First-principles data

At the WC level, Co3Ga (space group Pm-3m) (-1% biaxial strain in the (001) plane) shows an electronic DOS in a window of about ±0.2 eV centered on the Fermi energy of 1.601 states/eV per atom, an average band velocity magnitude at E$_F$ of 1.486 10⁵ m/s, a spin polarization P close to the Fermi level of -81.16 %, a max. atomic spin moment m$_s$ of 1.361 μ_B, an E$_{MCA}$ (positive: easy axis, negative: easy plane) of 0.000 meV atom⁻¹ and a magnetocrystalline anisotropy energy per unit volume (positive values favor an easy axis) of -0.007 MJ/m³.
At the GW (G0W0 from HSE06) level, LaSH (space group P-6m2, no. 187) shows a calculated smallest valence-to-conduction band gap at the same k-point of 3.868 eV.
According to PBEsol, Ta$_4$BaC$_6$ (space group P4/mmm, no. 123) has a cell volume per atom of 14.8 Å3/atom.
According to r²SCAN, 1T-titanium(IV) telluride has an electronic DOS in a window of about ±0.2 eV centered on the Fermi energy of 0.421 states/eV per atom and an average band velocity magnitude at E$_F$ of 4.036 10⁵ m/s.
According to optPBE-vdW, PdSe$_2$ (palladium diselenide) (space group P2$_1$/c, no. 14) (-3% isotropic strain within the (010) plane) has a cell volume per atom of 22.3 Å3/atom. Measurements on unstrained PdSe2 (Pbca) find a volume of 21.20 Å³/atom (diffraction).
At the PET-MAD-S 1.6 (machine-learned potential) level, SnTi$_3$ (space group Cmcm, no. 63) (+3.38% [100]/[010] shear strain) (remark: doubtful: this method may have relaxed the cell to another structure than the given one) shows a strain energy E$_s$ of 0.124 meV atom⁻¹ and a shearing stress of -0.031 GPa.
At the MACE-MPA-0 (machine-learned potential) level, Ni$_3$PtCo$_4$ (space group C2/m, no. 12) ((100)-plane biaxial strain: -2.25%, cell clamped out of plane) shows a strain energy E$_s$ of 21.65 meV atom⁻¹ and a mean in-plane stress σ$_∥$ (positive = tensile) of -14.17 GPa.
At the LMBJ level, TaSrAsO$_6$ (space group P312, no. 149) shows an electron effective mass m* of 0.94 m0.